First-principles data

tin [P6<sub>3</sub>/mmc, hexagonal] by PBEsol → V/N 34.8 Å³ per atom; vs experiment: Sn (I41/amd): volume 27.06 Å³/atom (298 K, diffraction)
VNi<sub>2</sub>Ga [I4/mmm, tetragonal] by PET-OMat-S (machine-learned potential) (remark: doubtful: it relaxed to a cell whose proportions differ from the given one's by over 8%) → V/N 12.1 Å³ per atom; vs experiment: VNi2Ga (Fm-3m): volume 12.23 Å³/atom (diffraction)
FeCo<sub>4</sub> [P-3m1, trigonal] by PBEsol → V/N 10.5 Å³ per atom
Ag<sub>4</sub>Al [I4/m, tetragonal] by PBEsol → V/N 16.3 Å³ per atom
UIrSn [P-62m, hexagonal] by PBEsol → V/N 20.4 Å³ per atom
NiAg<sub>2</sub>Cu<sub>3</sub>Ir [Cm, monoclinic] by HSE06 → V/N 13.7 Å³ per atom
Y<sub>3</sub>PSb<sub>2</sub> [Fmmm, orthorhombic] by r2SCAN-L → V/N 27.3 Å³ per atom
rock-salt lead telluride [Fm-3m, cubic] by PET-OMat-S (machine-learned potential) → V/N 35.5 Å³ per atom; vs experiment: volume 33.61 Å³/atom (298 K, diffraction)
La<sub>2</sub>AgCu [Pmn2<sub>1</sub>, orthorhombic] by PET-MAD-S 1.6 (machine-learned potential) (remark: doubtful: it relaxed to a cell whose proportions differ from the given one's by over 8%) → V/N 26.6 Å³ per atom
CaZrIr<sub>2</sub>Al [I-4m2, tetragonal] by r²SCAN → V/N 20.2 Å³ per atom
NiPd<sub>2</sub>Zn<sub>3</sub> [P4/mmm, tetragonal] by r²SCAN → V/N 13.1 Å³ per atom
Rb<sub>2</sub>NaBi [Cmcm, orthorhombic] by MACE-MPA-0 (machine-learned potential) → V/N 45.7 Å³ per atom
HfZr3Ti4Ge4 [Amm2] by PET-OMat-S (machine-learned potential) → V/N 18.0 Å³ per atom
Nb8InHgAl2C4 [Imm2] by r²SCAN → V/N 15.2 Å³ per atom
Fe<sub>13</sub>SnGe<sub>2</sub> [P4/mmm, tetragonal] by PET-OMat-S (machine-learned potential) → V/N 12.2 Å³ per atom
Ta<sub>6</sub>FeAlGa [P-6, hexagonal] by SevenNet-l3i5 (machine-learned potential) → V/N 17.1 Å³ per atom